- orthorhombic GaInSc2N4 in #65: WC volume 11 Å³ per atom
- hexagonal ReSSe in #187, keeping the WSSe lattice: PBE+D3(BJ) net magnetic moment 0.1 μB per atom
- trigonal NiCoRuSi6 in #156, strained +2.25% in shear between [11-20] and [0001]: GGA-PBEsol density of states within about 0.2 eV of the Fermi level 0.351 states/eV per atom, energy relative to the unstrained cell 1.096 meV/atom, shear stress 1.198 GPa
- orthorhombic NbTa3S8 in #25, +1% biaxial strain parallel to (010): PBE+D3(BJ) volume 19 Å³ per atom
- CdCu3O4 in Pm, at 10 GPa: GGA-PBEsol longest distance from O to its first shell of neighbours 2.161 Å, change in volume -6.945 %
- trigonal BaMn2SbBi in #156: optB88-vdW net magnetic moment 0.0 μB per atom
- rhombohedral RbO3Cl in #160, +1.6% uniaxial strain parallel to [1-100]: GGA-PBE lowest optical phonon at the zone centre (negative if imaginary) 67.91 cm⁻¹, mean electronic relative permittivity 2.303, long-wavelength refractive index (mean over directions) 1.518 [expt.: unstrained RbO3Cl (R3m): refractive index = 1.484 (powder, at 589 nm, along c, grain immersion in white light)]
- monoclinic TiSiO4 in #3, uniaxial [010] strain of +1.6%, laterally clamped: r²SCAN calculated band gap 4.5 eV